{"compound": "monoclinic ordered Cs0.5Rb0.5InCl3", "space_group": "No. 8", "method": "PBEsol", "theoretical direct gap E_g,dir [eV]": 3.069}
{"compound": "ZB GaAs", "system": "+3.6% [111] uniaxial strain", "lab value": "unstrained GaAs (F-43m): highest zone-centre phonon 269.1 cm⁻¹ (polycrystal, 295 K, micro-Raman)", "method": "GFN1-xTB (tight binding)", "remark": "without LO-TO splitting", "highest-frequency Γ mode without LO–TO splitting [1/cm]": 211}
{"compound": "orthorhombic MgHg2Se3", "space_group": "No. 36", "method": "HSE06", "theoretical band gap [eV]": 1.10}
{"compound": "monoclinic Cd4Zn2Se3STe2", "space_group": "No. 5", "method": "PBEsol", "longitudinal acoustic velocity (polycrystalline average) [km/s]": 3.677, "transverse elastic wave velocity in the polycrystal [km/s]": 1.757, "Θ_D (elastic) [K]": 195.4}
{"compound": "hexagonal CaNi3Al2", "space_group": "No. 191", "system": "pressurized to 8 GPa", "method": "HSE06", "average volume per atom [Å³/atom]": 14.1}
{"compound": "rhombohedral Lu2NS", "space_group": "No. 160", "method": "r²SCAN", "electronic density of states near the Fermi level (within about 0.2 eV) [states/eV per atom]": 0.388, "average Fermi velocity [10⁵ m/s]": 4.261, "Drude ħω_p (rms average over x, y and z) [eV]": 3.564, "ω_p (basal plane) [eV]": 4.126, "ω_p ∥ c [eV]": 2.018, "product of resistivity and electron mean free path, averaged over directions [10⁻¹⁶ Ω m²]": 18.00}
{"compound": "tetragonal AuPd4", "space_group": "No. 139", "method": "HSE06", "average volume per atom [Å³/atom]": 15.5}
{"compound": "monoclinic Ca3Zr2TiN6", "space_group": "No. 12", "method": "r²SCAN", "minimum optical phonon frequency ω_min at the Γ point (imaginary modes negative) [1/cm]": -83.32}
{"compound": "rock-salt BaTe", "space_group": "No. 225", "system": "pressurized to 0.5 GPa", "method": "PBEsol", "remark": "without LO-TO splitting", "highest-frequency Γ mode without LO–TO splitting [1/cm]": 99}
{"compound": "MgLa2SiO6", "space_group": "I4/m", "system": "-2.4% biaxial strain in the (001) plane", "method": "r²SCAN", "theoretical band gap [eV]": 3.56}
{"compound": "trigonal Sn2PtSe6", "space_group": "No. 162", "system": "(0001) plane strained biaxially by +1.5%", "method": "HSE06", "theoretical band gap [eV]": 1.34}
{"compound": "monoclinic ordered AgBSe0.5Te1.5", "space_group": "No. 5", "method": "r²SCAN", "minimum optical phonon frequency ω_min at the Γ point (imaginary modes negative) [1/cm]": 28.94}
{"compound": "monoclinic ordered Ga0.5Al0.5P0.25Sb0.5As0.25", "space_group": "No. 5", "method": "HSE06", "m_h* (harmonic average over directions) [m_0]": 0.264, "alloy formation enthalpy from the Fmm2 parent compounds Ga2Al2PAs3 and Ga2Al2PSb3 [meV/atom]": 6.399}
{"compound": "trigonal V2O", "space_group": "No. 164", "system": "at the lattice parameters of Ti2O", "method": "PBEsol", "electronic density of states near the Fermi level (within about 0.2 eV) [states/eV per atom]": 1.287, "average Fermi velocity [10⁵ m/s]": 2.913}
{"compound": "tetragonal ordered Mg0.4Cd0.6S", "space_group": "No. 119", "method": "HSE06", "theoretical band gap [eV]": 2.91}
{"compound": "FeCoAl2", "space_group": "Fm-3m", "method": "r²SCAN", "electronic density of states near the Fermi level (within about 0.2 eV) [states/eV per atom]": 0.678, "average Fermi velocity [10⁵ m/s]": 3.618, "G_H [GPa]": 142.2, "Hill-averaged Young's modulus [GPa]": 344.4, "single-crystal elastic constant C11 [GPa]": 357.6, "single-crystal elastic constant C12 [GPa]": 119.5}
{"compound": "tetragonal Mo4VRu", "space_group": "No. 123", "method": "SCAN", "theoretical band gap [eV]": 0.00}
{"compound": "hexagonal HfNiGe", "space_group": "No. 186", "method": "PET-OMat-S (machine-learned potential)", "remark": "without LO-TO splitting", "highest-frequency Γ mode without LO–TO splitting [1/cm]": 250}
{"compound": "CoNi3Cu8", "space_group": "P-3m1", "method": "PET-OMat-S (machine-learned potential)", "Θ_D (elastic) [K]": 399.2}
{"compound": "CdAlGaSe3Te", "space_group": "P1", "method": "SOGGA11-X", "theoretical band gap [eV]": 4.16}
{"compound": "orthorhombic ordered YSi0.5Ge1.5", "space_group": "No. 20", "method": "r²SCAN", "ΔH_f [eV per atom]": -0.56}
{"compound": "monoclinic Cu2Au2Ag", "space_group": "No. 15", "system": "+1.5% biaxial (001) strain at constant perpendicular cell length", "method": "r²SCAN", "minimum optical phonon frequency ω_min at the Γ point (imaginary modes negative) [1/cm]": 34.38}
{"compound": "monoclinic TlIn2H3F6", "space_group": "No. 12", "method": "LDA", "remark": "doubtful: it includes the strain energy of another functional's geometry", "ΔH_f [eV per atom]": -1.75}
{"compound": "trigonal Mg2Cd3HgTe6", "space_group": "No. 156", "method": "HSE06", "theoretical direct gap E_g,dir [eV]": 1.285}
{"compound": "Hf3Sn", "space_group": "P63/mmc", "method": "HSE06", "electronic density of states near the Fermi level (within about 0.2 eV) [states/eV per atom]": 0.643}
{"compound": "monoclinic Cd4SbAs3Br4", "space_group": "No. 8", "method": "rVV10", "average volume per atom [Å³/atom]": 29.5}
{"compound": "Ti2ZrC", "space_group": "P63/mmc", "method": "PET-OMAD-S (machine-learned potential)", "B_0 [GPa]": 115}
{"compound": "hexagonal BaNi3Zn2", "space_group": "No. 191", "method": "LAK", "electronic density of states near the Fermi level (within about 0.2 eV) [states/eV per atom]": 0.453}
{"compound": "rhombohedral ordered Cd0.25Zn0.75O", "space_group": "No. 166", "lab value": "Cd0.25Zn0.75O (alloy, P63mc): band gap 2.46 eV (film, near-band-edge luminescence)", "method": "PBEsol+SOC", "theoretical band gap [eV]": 0.27}
{"compound": "IrPt3Si8", "space_group": "Pm-3m", "method": "HSE06", "remark": "without LO-TO splitting", "highest-frequency Γ mode without LO–TO splitting [1/cm]": 434}
{"compound": "TaIr", "space_group": "P4/mmm", "method": "rSCAN", "ΔH_f [eV per atom]": -0.65}
{"compound": "orthorhombic Ti3WCN", "space_group": "No. 44", "method": "SOGGA", "electronic density of states near the Fermi level (within about 0.2 eV) [states/eV per atom]": 0.437}